Crystal; Symmetry; System; Functional; Remark; Theoretical bandgap [eV]; experiment
(1 1 0) Br6Li2U surface; C2/m, #12; 11.3 Å thick film; PBEsol; doubtful: the gap is so narrow that the bands may be crossed or inverted; 0.12; -
O10SSeSn2; C2, #5; -; PBEsol+D3(BJ); -; 2.42; -
AgIn; P6/mmm, #191; -; HSE06; -; 0.00; -
(0 1 0) SnTe4Y4 surface; C2/m, #12; 8.6 Å thick film; PBEsol; -; 0.24; -
Ru2AuAl3; P4/mmm; (110) surface, 4.3 Å film; HSE06; -; 0.00; -
(11-20) B4HfTa surface; P6/mmm, #191; 6.2 Å thick film; r2SCAN; -; 0.00; -
(1 0 1) AuGaSe2 surface; P42/m, #84; 4.4 Å thick film; r2SCAN; -; 2.15; -
(1 1 0) Ga2NP surface; Pmc21, #26; 9.1 Å thick film; HISS; -; 2.68; -
BrCaI2K; P21/m, #11; -; HISS+SOC; -; 5.20; -
Ba2Rh; P-3m1, #164; -; HSE06; -; 0.00; -
Sc4PS4; I4/m; -; PBEsol; -; 0.00; -
(1 0 0) Br2Cl2MgRb2 surface; I4/mmm, #139; 7.5 Å thick film; HSE06; -; 4.70; -
B2Pt3; R-3c, #167; -; HSE06; -; 0.00; -
(1 0 0) CaGe2NiRu surface; I-4m2, #119; 6.0 Å thick film; HSE06; -; 0.00; -
LiLa2ReO6; P21/c; (010) surface, 11.3 Å film; HSE06; -; 1.65; -
(11-20) ordered HfAs0.5P0.5 surface; P63/mmc, #194; 7.4 Å thick film; HSE06; -; 0.00; -
CuGeSiTi; P4/nmm, #129; -; vdW-DF3-opt2; -; 0.00; -
(1 0 0) BaIn2PdPt surface; P4/nmm, #129; 7.1 Å thick film; MS0; -; 0.00; -
BaMnN3; -; (100) film, about 8 Å thick (on the ordered crystal's own axes); HSE06; -; 0.00; -
Cu3P2Y; C2/m, #12; -; HSE06; -; 0.00; -
(1 0 0) CSi7 surface; C2/m, #12; 3.7 Å thick film; HSE06; -; 0.00; -
(1 0 0) Cu3Ni4Zn surface; I4/mmm, #139; 9.9 Å thick film; SOGGA; -; 0.00; -
(11-20) HfO3Pb surface; R-3, #148; 11.0 Å thick film; HSE06; -; 4.54; bulk HfO3Pb (perovskite, Pbam): band gap 3.4 eV (optical measurement)
Ca2CdAsBi; Cmc21; -; GW (G0W0@PBEsol); -; 0.64; -